With r2SCAN+rVV10, we obtain for trigonal NbMoSeTe3 [P3m1] (-1.5% biaxial strain in the (0001) plane) a calculated band gap of 0.00 eV.
Calculations on AgNaSn2Cl6 [R3] with B3PW91 yield a calculated band gap of 4.70 eV.
With DD-r2SCANH, we obtain for tetragonal NaRbSe [P4/nmm] a calculated band gap of 2.97 eV.
Calculations on orthorhombic MgPt5 [Cmmm] (+0.75% uniaxial strain along [100]) with DFT-PBEsol yield a calculated band gap of 0.00 eV.
Calculations on monoclinic Sc2In3GaN6 [C2/m] with DFT (LDA) yield a calculated band gap of 1.41 eV.
With HSE06+D3(BJ), we obtain for tetragonal Cu2VS4 [P-42m] (+2.4% biaxial strain in the (001) plane, other dimensions held) a calculated band gap of 0.00 eV.
Calculations on trigonal Ge6SiC [P3m1] (+0.75% biaxial strain in the (0001) plane) with DFT-HSE06 yield a calculated band gap of 0.00 eV.
With PBEsol+D4, we obtain for orthorhombic BrCl [Cmcm] (remark: doubtful: it relaxed to a cell whose proportions differ from the given one's by over 8%) a calculated band gap of 1.70 eV.
Calculations on hexagonal HgScAu2Si2 [P-6m2] (+4.5% biaxial strain in the (0001) plane, other dimensions held) with M06-SX yield a calculated band gap of 0.00 eV.
With DFT-r2SCAN, we obtain for monoclinic Cu2CoCrO4 [C2/m] (-1.2% biaxial strain in the (001) plane) a calculated band gap of 1.30 eV.
Calculations on tetragonal Mn3Co4Ge [I4/mmm] (+1.6% biaxial strain in the (100) plane, other dimensions held) with DFT-HSE06 yield a calculated band gap of 0.00 eV.
With r2SCAN+D4, we obtain for CdI2-type SiS2 (at 3 GPa) a calculated band gap of 1.57 eV.
With DFT-HSE06, we obtain for cubic NbRhPb [F-43m] (on the lattice of NbRhSn) a calculated band gap of 1.51 eV.
Calculations on triclinic Ag2Cd2In2TeSe5 [P1] with DFT-PBEsol yield a calculated band gap of 0.00 eV.
With DFT-r2SCAN, we obtain for LaAu2Ga2 [I4/mmm] a calculated band gap of 0.00 eV.
Calculations on Sr2CAs2BrI [Cm] with HISS+SOC yield a calculated band gap of 1.82 eV.
With optB88-vdW, we obtain for In2Ga4N4SbAs [C2] a calculated band gap of 0.00 eV.
Experiment gives WSSe (R3m) an optical gap of 1.77 eV (film, 1 layer, 295 K, micro-photoluminescence peak). Calculations on WSSe [R3m] (+1% biaxial strain in the (0001) plane) with HSE06+D3(BJ) yield a calculated band gap of 1.23 eV.
With mBJ, we obtain for AlBP2 [R3m] (at 8 GPa) a calculated band gap of 1.02 eV.
Calculations on MgSc2HfN4 [P2/m] (+1% uniaxial strain along [100]) with HISS+SOC yield a calculated band gap of 1.22 eV.
With MS1, we obtain for trigonal CaMg5P4 [P-3m1] a calculated band gap of 1.82 eV.
Calculations on triclinic LiBr2 [P-1] with r2SCAN50 yield a calculated band gap of 5.69 eV.
Calculations on rhombohedral In3Ga2As4Sb [R3m] with DFT-r2SCAN yield a calculated band gap of 0.00 eV.
Calculations on rhombohedral HgZn3Se2Te2 [R3m] (+2% uniaxial strain along [1-100]) with CAM-B3LYP+SOC yield a calculated band gap of 2.43 eV.